DFT results

Formula, Symmetry, System, measured, Theory, Theoretical energy gap [eV]
(110) half-Heusler ThRhSb surface, -, 4.7 Å thin film, -, TASK, 0.97
Sr2Ag2Zn, C2/m, -, -, HISS, 0.00
(010) MgCd₃Te₄ surface, No. 8, 9.2 Å thin film, -, hybrid DFT (HSE06), 2.64
(100) AlBN₂ surface, No. 115, 4.2 Å thin film, -, hybrid DFT (HSE06), 2.42
ScRuNiSi2, I-4m2, "(100) surface, 5.8 Å film", -, hybrid DFT (HSE06), 0.00
(001) Pd₄Ag surface, No. 71, 13.8 Å thin film, -, hybrid DFT (HSE06), 0.00
(010) CaNiAl surface, No. 57, 7.5 Å thin film, -, hybrid DFT (HSE06), 0.00
TlKS, No. 62, -, -, MN12-SX, 1.99
(100) Rh₂Pd surface, No. 139, 4.0 Å thin film, -, hybrid DFT (HSE06), 0.00
Cd3ZnS4, Cm, -, -, GW (G0W0 from HSE06), 2.53
(112̄0) Hf₃N₄ surface, No. 166, 8.5 Å thin film, "bulk Hf3N4 (I-43d): band gap 1.8 eV (at an unstated temperature, by x-ray absorption and emission)", HSE12, 2.00
BaIr₈P₄, No. 87, -, -, DFT (PBEsol), 0.00